Computed values

* CsK2Sb in Fm-3m, -3% biaxial strain in the (001) plane, other dimensions held: GGA-PBEsol E_strained − E_unstrained 7.988 meV atom⁻¹, average in-plane stress (tensile positive) -1.144 GPa
* orthorhombic PbBr2, at 4 GPa: PET-OMAD-S (machine-learned potential) cell volume per atom 26.5 A^3/atom [experimental value: PbBr2 (Pnma) at ambient pressure: volume 30.34 Å³/atom (diffraction)]